DFT results

## BaCaCuF7 (space group P21/c)
HSE results
computed lowest direct bandgap: 3.69 eV

## Cs5BiO4F2 (space group Amm2)
HSE results
computed lowest direct bandgap: 3.73 eV
computed electronic band gap E_g with SOC included: 3.75 eV
computed minimum direct band gap with spin-orbit coupling: 3.75 eV

## C2H18CoN2O12S2 (space group P-1)
HSE results
computed lowest direct bandgap: 5.06 eV

## KLiPa2Se5 (space group I4/mcm)
r2SCAN+rVV10 results
computed lowest direct bandgap: 0.16 eV
computed electronic band gap E_g with SOC included: 0.00 eV

## Tl2NpO2F4 (space group C2/m)
HSE results
computed lowest direct bandgap: 3.90 eV

## C17H16N2S3 (space group P-1)
HSE results
computed lowest direct bandgap: 3.75 eV
computed electronic band gap E_g with SOC included: 3.75 eV

## C18H20O2 (space group P-1)
HSE results
computed lowest direct bandgap: 4.64 eV
computed electronic band gap E_g with SOC included: 4.58 eV

## Na2MgHf2S6 (space group C2/m)
r²SCAN results
computed lowest direct bandgap: 2.50 eV
computed electronic band gap E_g with SOC included: 2.07 eV

## LuMg2MnH8 (space group P-3m1)
r²SCAN results
computed lowest direct bandgap: 1.98 eV

## Eu2ScSbO6 (space group Fm-3m)
HSE results
computed lowest direct bandgap: 2.97 eV
computed electronic band gap E_g with SOC included: 2.67 eV

## K2Li4SbAs (space group Pmm2)
HSE results
computed lowest direct bandgap: 1.30 eV
computed electronic band gap E_g with SOC included: 1.26 eV
computed minimum direct band gap with spin-orbit coupling: 1.26 eV

## Na10O3Cl4 (space group I4/mmm)
HSE results
computed lowest direct bandgap: 3.57 eV
computed electronic band gap E_g with SOC included: 3.56 eV

## MnBr2·4H2O (space group P21/c)
r2SCAN+U+rVV10 results
computed lowest direct bandgap: 4.15 eV

## BaCrF6 (space group C2/m)
HSE results
computed lowest direct bandgap: 3.08 eV

## HfZr2Se6 (space group P-3m1)
HSE results
computed lowest direct bandgap: 1.81 eV
computed electronic band gap E_g with SOC included: 0.83 eV
computed minimum direct band gap with spin-orbit coupling: 1.63 eV

## digallium pentatelluride (space group C2/m)
HSE results
computed lowest direct bandgap: 1.22 eV
computed electronic band gap E_g with SOC included: 0.79 eV
computed minimum direct band gap with spin-orbit coupling: 1.07 eV
lab value: Ga2Te5 (I4/m): smallest direct gap = 1.36 eV (film, optical absorption corrected for scattering)

## Cs2SrZn2S4 (space group C2/m)
r2SCAN+rVV10 results
computed lowest direct bandgap: 2.86 eV

## potassium yttrium pyrophosphate (space group P21/c)
HSE results
computed lowest direct bandgap: 6.99 eV
computed electronic band gap E_g with SOC included: 6.91 eV

## C7H2BrCl2N (space group P21/c)
HSE results
computed lowest direct bandgap: 4.24 eV
computed electronic band gap E_g with SOC included: 4.23 eV

## MgFe2SnO6 (space group R3)
HSE results
computed lowest direct bandgap: 3.82 eV
computed electronic band gap E_g with SOC included: 3.76 eV

## K2NpO4(O2) (space group C2/m)
HSE results
computed lowest direct bandgap: 2.57 eV
computed electronic band gap E_g with SOC included: 2.46 eV

## Li5ThO5 (space group C2/m)
HSE results
computed lowest direct bandgap: 0.66 eV

## P4ON6 (space group Pnnm)
GW (G₀W₀@r2SCAN) results
computed lowest direct bandgap: 7.46 eV
QP weight at the VBM: 0.80
quasiparticle renormalization factor Z at the CBM: 0.83

## TlCaI3 (space group Cmcm)
HSE results
computed lowest direct bandgap: 4.23 eV
computed electronic band gap E_g with SOC included: 3.68 eV
computed minimum direct band gap with spin-orbit coupling: 3.78 eV

## Li2CaH4 (space group I41/amd)
r²SCAN results
computed lowest direct bandgap: 2.89 eV

## silver orthosilicate (space group P42/n)
GW (G₀W₀@r2SCAN) results
computed lowest direct bandgap: 2.61 eV
QP weight at the VBM: 0.74
quasiparticle renormalization factor Z at the CBM: 0.77
computed electronic band gap E_g with SOC included: 2.00 eV
computed minimum direct band gap with spin-orbit coupling: 2.56 eV

## wolframite nickel tungstate
HSE results
computed lowest direct bandgap: 4.11 eV
computed electronic band gap E_g with SOC included: 3.96 eV
lab value: band gap = 2.97 eV (wolframite); NiWO4 (P2/c): smallest direct gap = 3.0 eV (nanostructure, UV-Vis-NIR absorbance)

## LiMn3Cl8 (space group C2/m)
HSE results
computed lowest direct bandgap: 0.78 eV

## Li3UO4 (space group I4/mmm)
HSE results
computed lowest direct bandgap: 3.66 eV

## Ba4Ru3O10 (space group Cmce)
HSE results
computed lowest direct bandgap: 1.59 eV

## Cs4TcSiS6 (space group P1)
HSE results
computed lowest direct bandgap: 1.99 eV

## Cs3Y2BiSe6 (space group C2/m)
r2SCAN+rVV10 results
computed lowest direct bandgap: 2.89 eV
computed electronic band gap E_g with SOC included: 2.27 eV